Calculated properties

Within HSE06, strontium pyroniobate [C2/m] is found to have a unit cell dimension a of 6.942 Å, a b-axis length of 10.26 Å, a c-axis lattice parameter of 5.615 Å, a crystallographic density Dx of 4.018 g/cm3, a mean nearest-neighbour distance of 1.956 Å and a lattice parameter β (conventional cell) of 102.1 degrees. In experiments on Sr2Nb2O7 (Cmc21), the density is 5.206 g/cm³ (from XRD lattice parameters). ScZr4Mg [Cmmm] was studied in r2SCAN, where its unit cell dimension a equals 4.703 Å, its b-axis length equals 14.74 Å, its c-axis lattice parameter equals 4.050 Å, its crystallographic density Dx equals 5.136 g/cm3 and its mean nearest-neighbour distance equals 3.068 Å. CaCu2Si2N [Fmmm] was studied in r2SCAN, where its unit cell dimension a equals 5.374 Å, its b-axis length equals 5.382 Å, its c-axis lattice parameter equals 12.17 Å, its crystallographic density Dx equals 4.477 g/cm3, its mean nearest-neighbour distance equals 2.079 Å and its mean bond length at the Ca site for 4-fold coordination equals 2.689 Å. magnesium orthosilicate [I-42d] (under 6 GPa pressure) was studied in r2SCAN, where its unit cell dimension a equals 6.840 Å, its c-axis lattice parameter equals 6.187 Å, its crystallographic density Dx equals 3.228 g/cm3, its mean nearest-neighbour distance equals 1.722 Å, its distance from oxygen to the closest atom in its first coordination shell equals 1.629 Å and its maximum first-shell O–neighbour separation r_max equals 1.629 Å. Experiment gives Mg2SiO4 (forsterite, Pnma) at ambient pressure a density of 3.222 g/cm³. Within r2SCAN, TaNb2AsP2 [Imm2] is found to have a unit cell dimension a of 3.369 Å, a b-axis length of 3.370 Å, a c-axis lattice parameter of 34.72 Å, a crystallographic density Dx of 8.485 g/cm3 and a mean nearest-neighbour distance of 2.555 Å. BaAuSb [I41md] was studied in r2SCAN, where its unit cell dimension a equals 4.768 Å, its c-axis lattice parameter equals 16.54 Å, its crystallographic density Dx equals 8.057 g/cm3, its mean nearest-neighbour distance equals 3.041 Å and its mean bond length at the Au site for 3-fold coordination equals 2.755 Å. Within HSE06, CuNbO3 [C2/m] is found to have a unit cell dimension a of 9.561 Å, a b-axis length of 8.549 Å, a c-axis lattice parameter of 6.877 Å, a crystallographic density Dx of 4.835 g/cm3, a mean nearest-neighbour distance of 1.839 Å and a lattice parameter β (conventional cell) of 88.11 degrees. In the lab, it shows a = 9.499, b = 8.439, c = 6.768 Å (powder X-ray diffraction, on the paper's own axes). HCFC-31 [P2_1] (under 2 GPa pressure) was studied in HSE06+D3, where its unit cell dimension a equals 4.877 Å, its b-axis length equals 3.943 Å, its c-axis lattice parameter equals 6.411 Å, its crystallographic density Dx equals 1.944 g/cm3, its mean nearest-neighbour distance equals 1.276 Å and its distance from carbon to the closest atom in its first coordination shell equals 1.083 Å. When CH2ClF (P21) is measured, a = 6.768, b = 4.148, c = 5.021 Å (30 K, neutron powder diffraction, on the paper's own axes).